Calculated properties

With DFT-HSE06, we obtain for a neutral P interstitial in GaAl6PAs6 in R3m (42-atom cell, from the pure elements) (remark: doubtful: it includes the strain energy of another functional's geometry) a formation energy of 3.0 eV.
Calculations on the As<sub>Ti</sub> defect (site 2 of 2) in D024 TiPd<sub>3</sub> in P6<sub>3</sub>/mmc (8.33% As) with HISS (remark: doubtful: the average over energy may be far from the value at the Fermi level itself, and can even change the other way) yield a density of states within about 0.4 eV of the Fermi level of 0.232 states/eV per atom.
With DFT-r2SCAN, we obtain for the (101) facet of Ni<sub>8</sub>Sb in I4/mmm (12.9 Å film) (remark: doubtful: it includes the strain energy of another functional's geometry) a surface energy of 2.1 J/m².
Calculations on the V<sub>Ir</sub><sup>×</sup> defect in IrNiSe<sub>4</sub> in C2/m (36-atom cell) with r²SCAN+D3(BJ) (remark: doubtful: the cell, or its vacuum, may be too small for this result) yield a mean outward shift of the defect site's first shell of neighbours of 0.121 Å and a largest shift of a host atom of 0.269 Å.
With DFT-PBEsol, we obtain for the (100) facet of CaLa<sub>2</sub>Pd in Pnma (11.1 Å film) a density of states within about 0.2 eV of the Fermi level of 1.257 states/eV per atom.
With DFT-PBEsol, we obtain for Au<sub>5</sub>Ag<sub>4</sub>Al in P4/mmm a volume of 17 Å³ per atom.
With DFT (LDA), we obtain for Sc substituting for Ca in Ca4GeP in P4/mmm (1 in 16) a density of states within about 0.4 eV of the Fermi level of 0.485 states/eV per atom.
Calculations on the H<sub>i</sub><sup>×</sup> defect in La<sub>2</sub>ZnGe in Fm-3m (32-atom cell, from the pure elements) with DFT-PBEsol yield a formation energy of -0.2 eV.
With EAM (force field), we obtain for the (100) facet of Ni<sub>2</sub>AuCu in I-4m2 (3.7 Å film) a surface energy of 1.5 J/m².
With rigid-ion Morse (force field), we obtain for the (010) surface of ZnTiO3 in Cmc21 (13.7 Å film) a surface energy of 1.4 J/m².
With PET-MAD-S 1.6 (machine-learned potential), we obtain for the V<sub>Ti</sub><sup>×</sup> defect (11-fold site) in Ti<sub>6</sub>PtTe<sub>2</sub> in P-62m (27-atom cell, from the pure elements) a formation energy of 1.4 eV.
With DFT-r2SCAN, we obtain for RhPt<sub>3</sub> in R-3m a lattice constant a of 2.764 Å, a lattice constant c of 27.06 Å, a density of 19.15 g/cm³, a mean distance to the nearest neighbour of 2.726 Å and a shortest distance between two atoms of 2.714 Å.
Calculations on the (10-10) facet of AuCu<sub>5</sub> in P-62m (15.6 Å film) with DFT-HSE06 yield a work function of 4.3 eV.
Calculations on the (100) facet of CaGa<sub>4</sub> in I4/mmm (13.0 Å film) with DFT (LDA) yield a theoretical band gap of 0.0 eV.
With DFT-HSE06, we obtain for the V<sub>Se</sub><sup>×</sup> defect in La<sub>4</sub>As<sub>3</sub>Se in P2/c (32-atom cell, from the pure elements) (remark: doubtful: it includes the strain energy of another functional's geometry) a formation energy of 5.0 eV.
With DFT-HSE06, we obtain for the Ta<sub>Zr</sub> defect in SrLa<sub>2</sub>ZrO<sub>6</sub> in R3 (1 in 4) a substitution energy of 3.0 eV.
Calculations on the Ga<sub>Al</sub> defect (site 3 of 4) in Ti<sub>5</sub>Mo<sub>3</sub>Al<sub>4</sub>N<sub>4</sub> in P3m1 (25% Ga) with DFT (LDA) yield a density of states within about 0.4 eV of the Fermi level of 0.552 states/eV per atom.
Calculations on the (101) facet of IrIn<sub>2</sub> in I4/mcm (10.7 Å film) with mBEEF yield a density of states within about 0.2 eV of the Fermi level of 0.356 states/eV per atom.
With DFT-r2SCAN, we obtain for Cs<sub>2</sub>TeI<sub>4</sub> in I4/mmm a hole mass (harmonic mean over directions) of 4.454 m_e.
Calculations on a film, in (10-10) orientation, of Sc<sub>3</sub>Ir<sub>2</sub>In<sub>3</sub> (about 13 Å thick (on the ordered crystal's own axes), with Y for the outermost Sc) with DFT-PBEsol yield a theoretical band gap of 0.0 eV.
Calculations on substitutional vanadium on the zirconium site in Ba<sub>2</sub>ZrPdO<sub>6</sub> in Fm-3m (1 in 4) with DFT-HSE06 (remark: doubtful) yield a net spin moment of the cell of 0.250 μB and a largest spin moment on one atom of 0.108 μB.
Calculations on Zr4ZnSb in P4/mcc with DFT-PBEsol yield a density of states within about 0.4 eV of the Fermi level of 0.892 states/eV per atom, a shear modulus (Hill average) of 60.22 GPa, a Young's modulus (Hill average) of 153.4 GPa, an elastic constant C11 of 170.8 GPa, an elastic constant C12 of 79.67 GPa and an elastic constant C13 of 81.27 GPa.
Calculations on the Sc<sub>Sn</sub> defect in Sr<sub>2</sub>SnO<sub>4</sub> in Cmce (25% Sc) with DFT-HSE06 yield a theoretical widest gap near the Fermi level of 4.224 eV, a net spin moment of the cell of 1 μB and a largest spin moment on one atom of 0.395 μB. Experimentally, undoped Sr2SnO4 (Cmce) has an optical gap of 4.6 eV (roughly, at an unstated temperature, by optical absorption).
With OFR2, we obtain for the Cu<sub>i</sub><sup>×</sup> defect in AuCu<sub>6</sub>Sn<sub>5</sub> in P-6m2 (36-atom cell) a density of states within about 0.4 eV of the Fermi level of 0.361 states/eV per atom.
With r²SCAN+SOC, we obtain for the (010) facet of HfRuSi in Pnma (8.1 Å film) a work function of 4.5 eV.
Calculations on Fr<sub>5</sub>RbH<sub>2</sub>Cl<sub>4</sub> in P3m1 (far pair) with r²SCANh yield a theoretical widest gap near the Fermi level of 3.633 eV and a theoretical gap between filled and empty levels of 3.633 eV.
Calculations on Si substituting for Al (site 1 of 3) in GaAl3PSb3 in Pm (1 in 12) with DFT-r2SCAN yield a lattice constant a of 6.927 Å, a lattice constant b of 4.221 Å, a lattice constant c of 7.318 Å, a mean distance from the doped site to its 4 nearest neighbours of 2.553 Å and a change in volume per atom of -0.198 %.
Calculations on the Zr<sub>Y</sub><sup>×</sup> defect (site 2 of 3) in Y<sub>5</sub>ZrSb<sub>6</sub> in C2/m (36-atom cell) with v2-sregTM yield a density of states within about 0.4 eV of the Fermi level of 0.341 states/eV per atom.
Calculations on Ca<sub>3</sub>Bi<sub>3</sub>As<sub>2</sub>PSe<sub>3</sub> in Cm with DFT-r2SCAN yield an elastic Debye temperature of 263.0 K.
Calculations on BeCd<sub>3</sub>Zn<sub>2</sub>Te<sub>6</sub> in P1 with DFT-PBEsol yield a lattice constant a of 4.343 Å, a lattice constant b of 7.194 Å and a lattice constant c of 11.63 Å.
With DFT-HSE06, we obtain for the V<sub>Zn</sub><sup>×</sup> defect (4-fold site) in Sr<sub>2</sub>Zn<sub>3</sub>O<sub>5</sub> in Immm (50-atom cell, from the pure elements) (remark: doubtful: it includes the strain energy of another functional's geometry) a formation energy of 4.7 eV.
With HLE16, we obtain for the (11-20) facet of InSbSnS in R3m (7.1 Å film) an ionization potential of 5.6 eV.